Calculated properties

1. TlVGe2O6 (space group C2/c): PBE+U mean atomic volume 14 Å3/atom
2. ordered Hf₀.₂₅Zr₀.₇₅O₂ (space group Pmmm, No. 47): DFT-PBE (remark: doubtful) hole effective mass (harmonic mean over directions) 0.712 m₀
3. wurtzite aluminium antimonide (space group P6₃mc, No. 186): DFT-r2SCAN ρ 4.179 g/cm3, average nearest-neighbor distance 2.675 angstrom, cell parameter a 4.359 angstrom, cell parameter along the c axis 7.184 angstrom, minimum distance from Al to any other atom 2.675 angstrom [expt.: AlSb (F-43m): density = 4.26 g/cm³ (300 K)]
4. Sr₂ZrSnO₆ (space group Amm2, No. 38): DFT-PBEsol calculated band gap 3.6 eV
5. MgZnO2 (space group P3m1): WC mean atomic volume 12 Å3/atom
6. MnO2 (space group P42nm), +3% biaxial strain in the (001) plane: DFT-PBE mean atomic volume 10 Å3/atom [expt.: unstrained MnO2 (P42/mnm): volume = 9.26 Å³/atom (diffraction)]
7. AlBNP (space group P6̄m2, No. 187), -1% uniaxial strain along [11-20]: CHGNet 0.3.0+D3(BJ) (machine-learned potential) mean atomic volume 15 Å3/atom
8. Pb₂SnTiO₆ (space group Pmm2, No. 25), +4.5% shear strain between [100] and [010]: DFT-PBE (remark: doubtful) hole effective mass (harmonic mean over directions) 0.687 m₀
9. Ti₂TaNbB₈ (space group Pmmm, No. 47), +3% biaxial strain in the (100) plane: DFT-PBEsol longest Nb bond length in the first coordination shell 2.497 angstrom, out-of-plane strain normal to (100) -1.095 %
10. ordered ZnGa₁.₇₅Al₀.₂₅ (space group Amm2, No. 38): DFT-PBEsol ΔH_f 0.0 eV/atom
11. Pb3Sn2TiO9 (space group Pm), +0.8% biaxial strain in the (001) plane: AM05 CBM effective mass 0.44 m₀
12. SrPbTi2O6 (space group Pmm2), -2.25% biaxial strain in the (010) plane, other dimensions held: DFT-PBE (remark: doubtful) hole effective mass (harmonic mean over directions) 0.774 m₀
13. Ge5S4Se (space group I4/mmm): DFT-PBE mean atomic volume 21 Å3/atom
14. Ag₂PdSiO₄ (space group I4̄m2, No. 119): SevenNet-l3i5 (machine-learned potential) lowest optical-branch frequency at the BZ center (negative for an imaginary mode) -531.8 cm⁻¹
15. In2Ga2SeTe3 (space group Pmm2), +1.5% shear strain between [001] and [100]: DFT-PBEsol DOS within ~0.2 eV of E_F 0.402 states/eV per atom, strain-induced change in total energy 0.542 meV atom⁻¹, τ_shear 0.498 GPa
16. YTaO₄ (yttrium orthotantalate) (space group P4̄m2, No. 115): GW (G0W0 from PBE) calculated band gap 3.8 eV [expt.: YTaO4 (P2/c): optical gap = 5.1 eV (at an unstated temperature, from absorption and luminescence, on a powder)]